Calculated properties

Calculations on cubic BAs ((001) plane strained biaxially by +3%) with GW (G₀W₀@PBE) yield a computed band-gap energy of 1.11 eV. In the lab, unstrained BAs (F-43m) shows a band gap of 1.8 eV (approximate value).
With PBEsol, we obtain for BaNi2P2 [I4/mmm] a volumetric mass density of 5.956 g/cc, a mean NN distance of 2.439 Å, a lattice parameter a of 3.860 Å, a unit-cell parameter c of 11.85 Å and a ⟨dNN⟩ (Ba site, 16-fold coordination) of 3.419 Å. When it is measured, a = 3.947, c = 11.82 Å.
Calculations on cubic BaF2 [Fm-3m] with PBEsol yield a lowest zone-centre optic mode frequency (negative when imaginary) of 183.5 cm^-1, a lattice thermal conductivity at 300 K, averaged over x, y and z of 6.606 W m⁻¹ K⁻¹ and a κl,avg (300 K, no isotope scattering) of 6.621 W m⁻¹ K⁻¹. In the lab, BaF2 (Fm-3m) shows a thermal conductivity of 0.12 W/(cm K) (fluorite, single crystal, 273 K).
Calculations on Ga2AlSbAs2 [I-4m2, No. 119] with PET-OMat-S (machine-learned potential) yield a formation energy from the elements of -0.29 eV per atom.
With LDA, we obtain for BaLi5 [P6/mmm, No. 191] a formation energy from the elements of 0.03 eV per atom.
With HSE06+D3(BJ), we obtain for cubic SrF2 a computed minimum direct energy gap of 9.236 eV.
With PBEsol, we obtain for Al (+2% strain along the [001] axis, no transverse cell relaxation) an electrical resistivity at 300 K of 2.5 micro-ohm cm. Measurements on unstrained Al (Fm-3m) find a resistivity of 2.65 μΩ cm (bulk metal).
Calculations on TiWIrAl [F-43m, No. 216] with r2SCAN yield a single-crystal elastic constant C44 of 113.0 GPa, a direction-averaged ωp of 4.872 eV, a ρ × λ (directional average) of 8.004 10⁻¹⁶ Ω m², a Poisson's ratio (Hill) of 0.334, a longitudinal sound velocity vl (polycrystalline) of 5.140 km/s and a speed of sound (shear waves, polycrystal) of 2.569 km/s.